Computed values

At the PBE level, Ba4HgCdSn2 (space group R-3m, No. 166) shows a formation energy per atom of -0.6 eV/atom.

At the PBE+D3(BJ) level, NaAgSe (space group P4/nmm) shows a volume of 21 Å³ per atom.

At the PBEsol level, HfTi4N5 (space group Immm, No. 71) (+1.2% shear, axes [010] and [001]) shows a near-Fermi-level density of states (DOS, window half-width ≈ 0.2 eV) of 0.409 states/eV per atom.

According to PBEsol, NaGaTe2 (space group P4/mmm, No. 123) has a theoretical density of 5.606 g cm⁻³, a mean nearest-neighbor separation of 3.122 Å, a cell parameter a of 5.745 Å, a unit-cell edge length c of 3.122 Å and an average Na-site bond length (6 nearest neighbors) of 3.220 Å.

According to PET-OMAD-S (machine-learned potential), Mg2Zn2SeTe3 (space group R3m, No. 160) has a volume of 29 Å³ per atom.

At the SevenNet-l3i5 (machine-learned potential) level, HgMgS2 (space group P3m1, No. 156) (-2% [0001] uniaxial strain) shows an elastic strain energy of 1.848 meV/atom and a σ (uniaxial, tension positive) of -1.158 GPa.

At the PBEsol level, TaRuCo2 (space group P4/mmm, No. 123) (+3% shear, axes [001] and [110]) shows a near-Fermi-level density of states (DOS, window half-width ≈ 0.2 eV) of 1.077 states/eV per atom and a mean Fermi speed of 3.112 10⁵ m/s.

According to MACE-MPA-0 (machine-learned potential), LiPrTl2 (space group R-3m, No. 166) (-1.2% (10-10) biaxial strain) has an elastic strain energy of 1.239 meV/atom and an average in-plane stress (tensile positive) of -0.609 GPa.

At the PBEsol level, Cs2Pt3S2Se2 (space group Fmm2, No. 42) (-3% [100] uniaxial strain) shows a cell parameter a of 6.313 Å, a cell length b of 11.27 Å, a unit-cell edge length c of 13.82 Å, a theoretical density of 7.250 g cm⁻³, a mean nearest-neighbor separation of 2.669 Å and a minimum first-shell distance around Pt of 2.337 Å.

At the PET-OMat-S (machine-learned potential) level, HfV2O7 (space group Pa-3, No. 205) (+0.8% (111) biaxial strain) shows a volume of 18 Å³ per atom. In the lab, unstrained HfV2O7 (Pa-3) shows a volume of 16.77 Å³/atom (diffraction).

At the LDA level, TiO2 (space group Fd-3m) shows a cell parameter a of 8.292 Å, a theoretical density of 1.861 g cm⁻³ and a mean nearest-neighbor separation of 1.795 Å. Experimentally, TiO2 (α) has a density of 4.14 g/cm³.

At the MACE-MPA-0 (machine-learned potential) level, GeBi2Te4 (space group I-4m2, No. 119) shows a volume of 34 Å³ per atom. Experimentally, GeBi2Te4 (R-3m) has a volume of 29.61 Å³/atom (diffraction).

At the r2SCAN level, WMoN2 (space group Imm2, No. 44) (-0.8% (010) biaxial strain) shows a volume of 10 Å³ per atom.

At the PBE+U level, GdNiSi (space group P21/c, No. 14) shows a largest on-site spin moment of 6.920 μB.

At the PBEsol level, 39R-SiC (space group R3m) (+4.5% biaxial strain in the (0001) plane) shows a calculated lowest direct band-gap energy E_dir of 2.702 eV. Experimentally, unstrained SiC (3C, F-43m) has a smallest direct gap of 6.0 eV (298 K).

At the PBEsol level, PtH4 (space group I41md, No. 109) (+1% (001) biaxial strain) shows a lowest optical-branch frequency at the BZ center (negative for an imaginary mode) of 119.8 cm^-1.

At the PBEsol level, MnCoNi2 (space group F-43m, No. 216) shows a net spin moment of 1.4 μ_B/atom.

At the PBEsol level, BAlN2 (space group P3m1, No. 156) shows a structural energy difference relative to the C2 form of 106.8 meV/atom.

At the PBE+D3(BJ) level, NbWS3Se (space group P3m1) (-1.2% biaxial strain in the (0001) plane) shows a volume of 18 Å³ per atom.

According to PBE, Hf2CSi (space group Pmmn) (at 6 GPa) has a volume of 15 Å³ per atom.

According to PBE, PdNi2 (space group Immm) (+1.5% uniaxial strain along [001], other dimensions held) (remark: doubtful) has a σ (uniaxial, tension positive) of 3.729 GPa.

At the PBEsol level, Ni3In5Al (space group P3m1, No. 156) shows a volume of 18 Å³ per atom.

At the PBE+D3(BJ) level, AuI (space group P42/ncm, No. 138) shows a lowest optical-branch frequency at the BZ center (negative for an imaginary mode) of 18.63 cm^-1.

At the PET-OMat-S (machine-learned potential) level, B6NSb5 (space group P3m1, No. 156) shows a volume of 17 Å³ per atom.